Computed values

When Ge substituting for Sb (next to 2 Al, 1 Ga and 1 In) in InGaAlSb3 (Pm) (1 in 12) is calculated with r2SCAN, the lattice parameter a is 7.611 Å, the b is 4.401 Å, the unit-cell parameter c is 10.91 Å, the average distance from the dopant site to its 4 nearest neighbors is 2.529 Å and the relative change in volume per atom is -2.087 %.
When Re substituting for Si (site 2 of 3) in 6H-SiC (P63mc) (1 in 24) is calculated with r2SCAN, the lattice parameter a is 3.091 Å, the unit-cell parameter c is 15.20 Å, the average distance from the dopant site to its 4 nearest neighbors is 1.988 Å and the relative change in volume per atom is 1.406 %.
We ran BEEF-vdW on B substituting for N (BN) (site 2 of 3) in C3 Hf5 N3 Ti1 (P3m1) (1/9 substitution) (remark: doubtful: it includes the strain energy of another functional's geometry) and found that its energy of substitution is 1.94 eV.
When the Ba1 La3 (110) surface (P4/mmm) (13.1 Å thick film) is calculated with r2SCAN, the work function is 2.51 eV.
We ran MS-PBEl on neutral O in an interstitial position (O_i) in Al1 Mg1 Rh2 (Fm-3m) (32-atom supercell) and found that its mean density of states in a window of roughly ±0.4 eV centred on EF is 0.277 states/eV per atom.
We ran vdW-DF-cx on Hf1 Nb1 Sn1 (I4/mmm) and found that its mean density of states in a window of roughly ±0.2 eV centred on EF is 0.535 states/eV per atom.
We ran r2SCAN on a neutral As-site vacancy (VAs) (next to 2 As and 1 Pd) in As4 Ca3 Pd2 (C2/m) (36 atoms per supercell, pure elements as reference) and found that its defect formation energy is 0.99 eV.
We ran PBEsol+DMFT on As1 Cr1 Se1 (Pca21) and found that its long-time d-shell moment in the paramagnet (maximum over sites) is 3.244 μ_B and its maximum instantaneous local moment of a d shell is 3.465 μ_B.
We ran PET-MAD-S 1.6 (machine-learned potential) on Si substituting for Te (SiTe) (6-fold site) in α-bismuth telluride (1/21 substitution) (remark: doubtful: it includes the strain energy of another functional's geometry) and found that its energy of substitution is 2.63 eV.
When LaCd3 (P63/mmc) is calculated with HSE06, the mean density of states in a window of roughly ±0.4 eV centred on EF is 0.549 states/eV per atom.
When S substituting for P (SP) (site 3 of 4) in Al1 B3 P4 (R3m) (1/16 substitution) is calculated with mBEEF (remark: doubtful: it includes the strain energy of another functional's geometry), the energy of substitution is -0.23 eV.
We ran PBEsol on Al2 Ga2 Rh1 Ru3 Ta4 (Imm2) (remark: doubtful: it relaxed to a cell whose proportions differ from the given one's by over 8%) and found that its computed band gap is 0.00 eV.
When Al substituting for In (AlIn) in D019 Ti3In (1/6 substitution) is calculated with PBEsol (remark: doubtful: the average over energy may be far from the value at the Fermi level itself, and can even change the other way), the mean density of states in a window of roughly ±0.4 eV centred on EF is 1.214 states/eV per atom.
When La1 Nb2 O6 (C2/m) is calculated with r2SCAN, the mean density of states in a window of roughly ±0.2 eV centred on EF is 0.089 states/eV per atom.
When a neutral Hf vacancy (site 4 of 5) in Hf12ZrAl3 (P4/mmm) (32-atom cell, from the pure elements) is calculated with r2SCAN, the defect formation energy is 2.49 eV.
We ran r²SCAN+D3(BJ)-ATM on the (11-20) surface of MgPt2Zn2Ga2 (R-3m) (10.8 Å film) (remark: doubtful: it includes the strain energy of another functional's geometry) and found that its surface energy per unit area is 1.36 J m-2.
When the F6 Mg1 Pb1 (11-20) surface (R-3) (13.3 Å thick film) is calculated with LDA, the valence band maximum below the vacuum level is 9.50 eV.
When As substituting for Ti in 1T-TiS2 (P-3m1) (1 in 9) is calculated with SevenNet-l3i5+D3(BJ) (machine-learned potential), the energy of substitution is 4.00 eV.
When the Co1 Ga1 Hf1 Ni1 (110) surface (F-43m) (6.3 Å thick film) is calculated with PBEsol, the work function is 4.32 eV.
When the As1 Be1 H1 Sr1 (11-20) surface (P3m1) (7.9 Å thick film) is calculated with r²SCAN+D3(BJ), the valence band maximum below the vacuum level is 4.27 eV.
We ran LDA on a sheet of Br6 Li2 Pt1 (P-31m) (layer count 1) and found that its computed minimum direct band gap is 2.037 eV.
When cubic rhenium trioxide (Pm-3m) is calculated with PBEsol, the V/N is 13.1 Å3/atom. Experimentally, ReO3 (Pm-3m) has a volume of 13.02 Å³/atom (diffraction).
When the Bi1 F1 O3 S1 (010) surface (P21/m) (10.6 Å thick film) is calculated with SevenNet-l3i5 (machine-learned potential), the surface energy per unit area is 0.26 J m-2.
When a neutral Cu-site vacancy (VCu) in Ba2 Cu2 Hf1 S5 (C2/m) (30 atoms per supercell, pure elements as reference) is calculated with r²SCAN+D3(BJ), the defect formation energy is 0.94 eV.
When a neutral H interstitial in Fr2CuF6 (Fm-3m) (36-atom cell) is calculated with r2SCAN, the maximum host-atom displacement is 0.078 Å.
We ran r2SCAN on S substituting for F (3-fold site) in KCd2F5 (Immm) (1 in 20) and found that its energy of substitution is 5.07 eV.
We ran PBEsol on Cu2Te2O5Cl2 (P-4) (remark: not the ground state) and found that its maximum site-projected spin moment is 0.581 μ_B. In the lab, it shows an ordered moment of 0.67 μB (single crystal, for Cu, 1.5 K, single-crystal neutron diffraction).
We ran r2SCAN on the Au1 I3 Na1 (010) surface (C2/m) (8.1 Å thick film) and found that its electron affinity is 5.39 eV.
When Sc3GaAl2P6 (C222) is calculated with PET-OMAD-S (machine-learned potential), the E_f is -0.71 eV atom⁻¹.
When Cu substituting for Co (CuCo) (site 1 of 2) in Co3 Mn4 Ru1 (Pmmm) (1/12 substitution) is calculated with PET-OMat-S (machine-learned potential), the energy of substitution is 0.63 eV.
When the Bi2 Mg1 Sr2 (110) surface (Cmc21) (9.4 Å thick film) is calculated with optPBE-vdW, the electron affinity is 2.89 eV.
When the Al1 Cu1 Ir1 Ru1 (110) surface (P4mm) (10.1 Å thick film) is calculated with r2SCAN, the surface energy per unit area is 2.18 J m-2.